First-principles data

DFT (PBE) predicts that the (100) surface plane of orthorhombic HfO4Sn (Cmmm) (13.7 Å slab) has a computed Eg^dir of 1.448 eV.
DFT (PBEsol) gives the (0001) surface plane of corundum-type diindium trioxide (7.3 Å slab) an electron affinity (EA) of 5.17 eV. Experiment gives In2O3 (Ia-3) an electron affinity of 4.45 eV.
PBE+U predicts that the (111) surface plane of cuprite red copper oxide (7.3 Å slab) has an electron affinity (EA) of 4.17 eV. In the lab, Cu2O (Pn-3m) shows an electron affinity of 3.1 eV (approximate value).
DFT (PBE) gives the (110) surface plane of gallium monophosphide (5.8 Å slab) a computed Eg^dir of 0.811 eV. In experiments on bulk GaP (F-43m), the smallest direct gap is 2.9 eV (extrapolated to 0 K, photoconductivity).
MACE-MPA-0 (machine-learned potential) predicts that a sheet of PbSe2Sn has a formation energy of -0.46 eV/atom.
SevenNet-l3i5+D3(BJ) (machine-learned potential) predicts that triclinic GeO8SiSn2 (P-1) has a mean atomic volume of 10.4 Å³ per atom.
DFT (PBE) predicts that the (11-20) surface plane of rhombohedral AsGa4P2Sb (R3m) (4.1 Å slab) has an electron affinity (EA) of 3.71 eV.
RPBE predicts that the (0001) surface plane of hexagonal Mn3Sn (P63/mmc) (6.4 Å slab) has an electron work function of 4.05 eV.
rSCAN predicts that a sheet of trigonal HfSSe (P3m1) (layer count 4) has a computed Eg^dir of 1.834 eV.
DFT (PBEsol) predicts that hexagonal ordered Sn0.5Ge0.5 (P63mc) has a lattice parameter along the a axis of 4.311 Å, a length of lattice vector c of 7.093 Å, a crystallographic density Dx of 5.567 g/cm3, an average nearest-neighbor distance ⟨dNN⟩ of 2.643 Å and an average distance from Sn to its 4 nearest neighbors of 2.646 Å.
DFT (PBE) predicts that the (0001) surface plane of low quartz (silicon(IV) oxide) (5.5 Å slab) has an electron affinity (EA) of 4.27 eV. Experiment gives SiO2 (amorphous) an electron affinity of 0.9 eV (298 K).
DFT (r2SCAN) gives the (11-20) surface plane of rhombohedral CHf2N (R-3m) (6.4 Å slab) an average DOS within approximately ±0.2 eV of the Fermi level of 0.461 states/eV per atom.
DFT (PBE) gives YScTaNbO8 (P2) a mean atomic volume of 12.5 Å³ per atom.
vdW-DF-cx predicts that the (110) surface plane of cubic BeNi (Pm-3m) (9.1 Å slab) has an average DOS within approximately ±0.2 eV of the Fermi level of 0.429 states/eV per atom.
DFT (PBEsol) predicts that tetragonal ordered Al0.5In0.5 (P4/mmm) has a crystallographic density Dx of 5.604 g/cm3, an average nearest-neighbor distance ⟨dNN⟩ of 3.020 Å, an average distance from Al to its 12 nearest neighbors of 3.101 Å and an average distance from In to its 12 nearest neighbors of 3.101 Å.
DFT (PBE) gives the (10-10) surface plane of trigonal AlIn5N6 (P31m) (10.5 Å slab) an average nearest-neighbor distance ⟨dNN⟩ of 2.040 Å, a slab thickness between the outermost nuclei of 9.064 Å and a minimum atomic pair distance r_min of 1.891 Å.
DFT (PBEsol) predicts that rhombohedral C5Ta8 (R-3m) has a mean atomic volume of 12.9 Å³ per atom.
DFT (PBEsol) gives TiAl2 (Cmcm) a mean atomic volume of 15.8 Å³ per atom. When TiAl2 (Cmmm) is measured, the volume is 16.09 Å³/atom (diffraction).
MACE-MPA-0 (machine-learned potential) predicts that triclinic HfO8SiSn2 (P-1) has a K0 of 232 GPa.
PW91 predicts that the (111) surface plane of cubic CoCu3 (Pm-3m) (6.1 Å slab) (remark: doubtful: it includes the strain energy of another functional's geometry) has a surface formation energy of 1.46 J m⁻².
vdW-DF predicts that trigonal Ge2SeSnTe2 (P3m1) (remark: doubtful: it includes the strain energy of another functional's geometry) has a formation energy of -0.20 eV/atom.
DFT (PBE) predicts that NbCrP (Pnma) (remark: doubtful: the cell's symmetry or starting geometry may have kept it from a lower structure) has a lattice parameter along the a axis of 6.267 Å, a b of 3.536 Å and a length of lattice vector c of 7.381 Å. Experimentally, it has a = 6.228, b = 3.526, c = 7.378 Å (orthorhombic TiNiSi-type, single crystal, 300 K, Pnma setting, single-crystal x-ray diffraction, on the paper's own axes).
WC gives the (110) surface of zinc-blende InSb (F-43m) (9.2 Å film) a VBM depth below vacuum of 4.46 eV. Experimentally, the (110) surface of InSb (F-43m) has an ionisation energy of 4.77 eV (single crystal, (110) face, photoelectric threshold).
DFT (PBEsol) predicts that HfZrO4 (P21) has a lattice parameter along the a axis of 5.103 Å, a b of 5.187 Å and a length of lattice vector c of 5.269 Å.
PET-OMat-S (machine-learned potential) gives rhombohedral Mg2NiSn2Zn (R3m) an elastic modulus C44 of 27.44 GPa.
DFT (r2SCAN) gives cubic ordered In0.25Ga0.75Sb (P-43m) a computed HOMO-LUMO gap of 0.000 eV.
Stillinger-Weber (force field) predicts that triclinic Cd3Hg5Te10Zn2 (P1) has a G_VRH of 17.03 GPa, a Hill-averaged Young's modulus of 45.30 GPa, a maximum zone-centre vibrational frequency of the computational cell of 255.6 1/cm and an enthalpy of mixing ΔH_mix from the Cm end members Cd4ZnTe5 and Hg4ZnTe5 of -0.025 meV/atom.
SevenNet-l3i5 (machine-learned potential) predicts that trigonal BiBr9Cs3Sb (P3m1) has a formation energy of -1.33 eV/atom.
DFT (PBEsol) predicts that substitutional C on the B site (CB) in alpha-molybdenum diboride (P6/mmm) (1-in-16 replacement) has an average DOS within approximately ±0.4 eV of the Fermi level of 0.460 states/eV per atom.
DFT (r2SCAN) gives monoclinic CdHg3Mg2Te6 (C2) an average distance from Hg to its 4 nearest neighbors of 2.848 Å and an average distance from Cd to its 4 nearest neighbors of 2.840 Å.
DFT (PBE) gives a neutral Ca monovacancy (VCa) in tetragonal calcium pernitride (I4/mmm) (24-atom cell, N-rich growth conditions) a formation energy E_f of 0.85 eV.
DFT (PBE) gives orthorhombic Co5Fe7Ni2 (Cmmm) a formation energy of -0.02 eV/atom.